First-principles data

compound, space group, system, experiment, method, remark, result
TaNiSi4, "F222, #22", -, -, WC, doubtful: it includes the strain energy of another functional's geometry, ΔHf -0.12 eV atom⁻¹
K3ZnH5, "I4/mcm, #140", +0.75% biaxial strain in the (001) plane, -, DFT-PBEsol, -, strain perpendicular to the (001) plane -0.472 %
NaYZr2O6, "Cm, #8", on the lattice of NaLaZr2O6, -, DFT-PBE, -, "mean nearest-neighbour distance 2.099 Å; ⟨dNN⟩ (Y site, 5-fold coordination) 2.343 Å"
CdMnCl4, -, "nanosheet, +1% uniaxial strain in its plane, at right angles to a shortest lattice vector", -, PBE+U, doubtful, reciprocal of the direction-averaged inverse hole effective mass 1.114 m0
SnSi5C6, "P3m1, #156", -, -, DFT-PBEsol, -, lowest zone-center optical phonon frequency (negative if imaginary) 89.90 cm-1; direction-averaged optical dielectric constant 7.622
Zn2HfSnO6, "R3, #146", +1% biaxial strain in the (0001) plane, -, DFT-PBEsol, -, unit-cell edge length a 5.331 Å; length of lattice vector c 14.07 Å; crystallographic density Dx 7.539 g/cm3; mean nearest-neighbour distance 2.003 Å; shortest center-to-vertex distance in the Sn coordination polyhedron 2.063 Å; longest Sn–X distance (X = first-shell neighbor) 2.097 Å
TiIrBr6, C2/c, -, -, PBE+D3(BJ), -, ΔHf -0.96 eV atom⁻¹
Ni2SeO, "P4/mmm, #123", on the lattice of Ni2SO, -, DFT-PBE, -, total magnetic moment per atom 0.00 μ_B/atom
Al4P3As, "Amm2, #38", -, -, DFT-PBE, -, lowest zone-center optical phonon frequency (negative if imaginary) 86.91 cm-1
BaPbZr2O6, "P4/mmm, #123", -, -, MACE-MPA-0 (machine-learned potential), -, atomic volume 15.2 A^3/atom
InGaSeTe, "Cm, #8", +1.5% biaxial strain in the (100) plane, -, PET-OMAD-S+D3(BJ) (machine-learned potential), -, E_strain 2.989 meV/atom; average in-plane stress (σxx + σyy)/2 (tensile > 0) 1.150 GPa
NiPS3, "C2/m, #12", +6.75% shear strain between [100] and [010], "unstrained NiPS3 (monoclinic layered honeycomb, C2/m): ordered moment 1.05 μB (for Ni, quoted from earlier experiment)", DFT (LDA), -, maximum atom-resolved spin moment 0.913 μB